Computed values

With r²SCAN, we obtain for intermetallic Li<sub>2</sub>PtAl<sub>2</sub> (No. 139) a shear modulus of 22 GPa and a Young's modulus of 59 GPa.
With HSE06, we obtain for enargite Cu<sub>3</sub>AsS<sub>4</sub> a net magnetic moment of 0.00 μB/atom.
Calculations on dysprosium oxide (No. 206) with LDA (remark: 4f levels left out) yield a calculated band gap of 3.98 eV. When it is measured, the band gap is 4.9 eV.
Calculations on Li<sub>2</sub>CuP (lithium copper phosphide) (No. 194) with rev-vdW-DF2 yield a density of 3.35 g/cm³, an energy above competing phases of -53 meV/atom and a states at Fermi level of 0.09 per eV per atom.
Calculations on CoFe<sub>4</sub>As<sub>2</sub>Se<sub>2</sub> (No. 8) with r²SCAN yield a volume of 16.3 Å³/atom.
With r²SCAN, we obtain for SnTlSbO<sub>6</sub> (No. 149) a formation energy of -1.42 eV/atom.
With HSE06, we obtain for Zn2GeSiP4 (I-4) a calculated band gap of 1.87 eV.
Calculations on T2-Al<sub>2</sub>MgC<sub>2</sub> with PBEsol yield a shear modulus of 95 GPa and a Young's modulus of 231 GPa.
With HSE06, we obtain for InSc<sub>15</sub>Fe<sub>7</sub>SrS<sub>32</sub> (No. 160) a calculated band gap of 2.19 eV.
Calculations on W3Se10 (C2) with HSE06 yield a calculated least direct gap of 1.96 eV and a calculated band gap with spin-orbit coupling of 1.55 eV.
With r²SCAN, we obtain for MgZn<sub>2</sub>Be<sub>3</sub>S<sub>6</sub> (magnesium zinc beryllium sulfide) (No. 33) a bulk modulus of 83 GPa.
With PBEsol ΔSCF, scaled to measurement, we obtain for CaGd2Al4SiO12 (I41/acd) an energy of Ce³⁺'s lowest 4f-5d absorption of 2.69 eV and an energy of Ce³⁺'s 5d-4f emission of 2.42 eV.
With r2SCAN+rVV10, we obtain for Cs2C14Te3 (P-1) a calculated band gap of 0.00 eV.
Calculations on the RhLiSi<sub>2</sub>O<sub>6</sub>(110) surface (No. 15) with r²SCAN yield an adsorption energy of whole CH4 in r2SCAN of -0.31 eV.
Calculations on BeZr<sub>2</sub>Ge<sub>2</sub>SiSe (No. 129) with r²SCAN yield a formation energy of -0.77 eV/atom.
Calculations on AlPoI (No. 62) with HSE06 yield a calculated band gap of 2.71 eV.